Computed values

Within optB88-vdW, LiVF6 in C2/m (+2.4% uniaxial strain along [001], other dimensions held) is found to have a theoretical minimum direct band gap of 3.058 eV.
Within LC-ωPBE, trigonal Ga6P2AsSb3 in P3m1 is found to have a theoretical minimum direct band gap of 4.412 eV.
monoclinic BaOBr in C2/m was studied in rSCAN, where its theoretical minimum direct band gap equals 3.100 eV.
Within OFR2, tetragonal Ga4LuN5 in I4/m is found to have a theoretical minimum direct band gap of 1.469 eV.
orthorhombic TiAg2S3 in Cmc2_1 was studied in GW (G0W0@r²SCAN), where its theoretical minimum direct band gap equals 1.526 eV.
trigonal GeAlSbSe in P3m1 was studied in HSE06+D3(BJ), where its theoretical minimum direct band gap equals 1.112 eV and its hole effective mass mh* harmonically averaged over directions equals 0.257 m_e.
Within DFT-PBEsol, trigonal Al2PSb in P3m1 (at 1 GPa) is found to have a theoretical minimum direct band gap of 0.296 eV.
monoclinic SrV2O6 (strontium metavanadate) in C2/m (+2.4% biaxial strain in the (010) plane) was studied in r²SCAN0, where its theoretical minimum direct band gap equals 5.346 eV.
Within DFT-HSE06, hexagonal CdHgSSe in P6_3mc (on the lattice of HgZnSSe) is found to have a theoretical minimum direct band gap of 0.923 eV.
Within HSE06+D3, trigonal InSiS3 in P-31m is found to have a theoretical minimum direct band gap of 2.999 eV.
Within DFT-HSE06, stishovite (silicon dioxide) in P4_2/mnm is found to have a theoretical minimum direct band gap of 7.645 eV. Measurements on SiO2 (P42/mnm) find an optical gap of 8.75 eV (single crystal, 290 K, optical absorption threshold).
cubic RuNbP in F-43m was studied in DFT-PBEsol, where its theoretical minimum direct band gap equals 1.438 eV.